Simulation summary

When Fe2Co3RuSi2 (P-4m2) is calculated with r2SCAN+rVV10, the maximum local moment m_max is 3.10 μB, the μ_0M_s is 1.40 T, the absolute value of the spin polarization at EF is 84 % and the energetic preference for ferromagnetism over the lowest-lying alternative ordering is 81 meV per magnetic atom. When RbMn2Bi2 (I4/mmm) is calculated with r2SCAN, the maximum local moment m_max is 4.24 μB, the μ_0M_s is 0.00 T, the absolute value of the spin polarization at EF is 0.0 % and the energetic preference for ferromagnetism over the lowest-lying alternative ordering is -52 meV per magnetic atom. We ran r2SCAN on Co3NiB2 (Fmm2) and found that its maximum local moment m_max is 1.50 μB, its μ_0M_s is 0.00 T, its absolute value of the spin polarization at EF is 0.0 % and its energetic preference for ferromagnetism over the lowest-lying alternative ordering is -29 meV per magnetic atom. We ran PBE0 on CsRb₂F₆ (P3̄m1, trigonal) and found that its maximum local moment m_max is 0.49 μB, its μ_0M_s is 0.15 T and its energetic preference for ferromagnetism over the lowest-lying alternative ordering is 0.0 meV per magnetic atom. When Co3Ni2Zn (P4/mmm) is calculated with r2SCAN, the maximum local moment m_max is 2.02 μB, the μ_0M_s is 0.00 T, the absolute value of the spin polarization at EF is 0.0 % and the energetic preference for ferromagnetism over the lowest-lying alternative ordering is -6 meV per magnetic atom. When Na₂FeF₄ (Cm, monoclinic) is calculated with r2SCAN+rVV10 (remark: the magnetic order is undecided), the maximum local moment m_max is 3.38 μB, the μ_0M_s is 0.51 T and the energetic preference for ferromagnetism over the lowest-lying alternative ordering is 0.0 meV per magnetic atom. When MnPoBr6 (Fdd2) is calculated with r2SCAN+U+rVV10 (remark: the magnetic order is undecided), the maximum local moment m_max is 4.56 μB, the μ_0M_s is 0.00 T and the energetic preference for ferromagnetism over the lowest-lying alternative ordering is 0.0 meV per magnetic atom. We ran r2SCAN on Ni₅Pd₃ (P4/mmm, tetragonal) and found that its maximum local moment m_max is 0.93 μB, its μ_0M_s is 0.60 T, its absolute value of the spin polarization at EF is 77 % and its energetic preference for ferromagnetism over the lowest-lying alternative ordering is 26 meV per magnetic atom. We ran r2SCAN on Fe₂Si₃ (P4̄c2, tetragonal) and found that its maximum local moment m_max is 0.56 μB and its μ_0M_s is 0.00 T. When Cr₂Mo₂Si₂N₇ (P3̄m1, trigonal) is calculated with r2SCAN, the maximum local moment m_max is 2.46 μB, the μ_0M_s is 0.00 T, the absolute value of the spin polarization at EF is 0.0 % and the energetic preference for ferromagnetism over the lowest-lying alternative ordering is -151 meV per magnetic atom. When Li₂AlCrO₄ (R3̄m, rhombohedral) is calculated with r2SCAN+U, the maximum local moment m_max is 2.37 μB, the μ_0M_s is 0.00 T and the energetic preference for ferromagnetism over the lowest-lying alternative ordering is -110 meV per magnetic atom. We ran r2SCAN+U+rVV10 on Na₃MnThCl₉ (P321, trigonal) and found that its maximum local moment m_max is 4.49 μB, its μ_0M_s is 0.00 T and its energetic preference for ferromagnetism over the lowest-lying alternative ordering is -26 meV per magnetic atom. We ran r2SCAN on CeMg₂Hg (P4/nmm, tetragonal) and found that its maximum local moment m_max is 1.02 μB and its absolute value of the spin polarization at EF is 20 %. We ran r2SCAN on Cs2CuCoS2Cl (Cccm) and found that its maximum local moment m_max is 2.14 μB, its μ_0M_s is 0.00 T and its energetic preference for ferromagnetism over the lowest-lying alternative ordering is -188 meV per magnetic atom. We ran PBE on USb (R-3m) and found that its maximum local moment m_max is 2.37 μB, its μ_0M_s is 0.00 T, its absolute value of the spin polarization at EF is 0.0 % and its energetic preference for ferromagnetism over the lowest-lying alternative ordering is -7 meV per magnetic atom. Measurements on USb (Fm-3m) find an ordered moment of 2.8 μB (for U). When SrCrAsF (P4/nmm, tetragonal) is calculated with r2SCAN, the maximum local moment m_max is 3.09 μB, the μ_0M_s is 0.00 T and the absolute value of the spin polarization at EF is 0.0 %.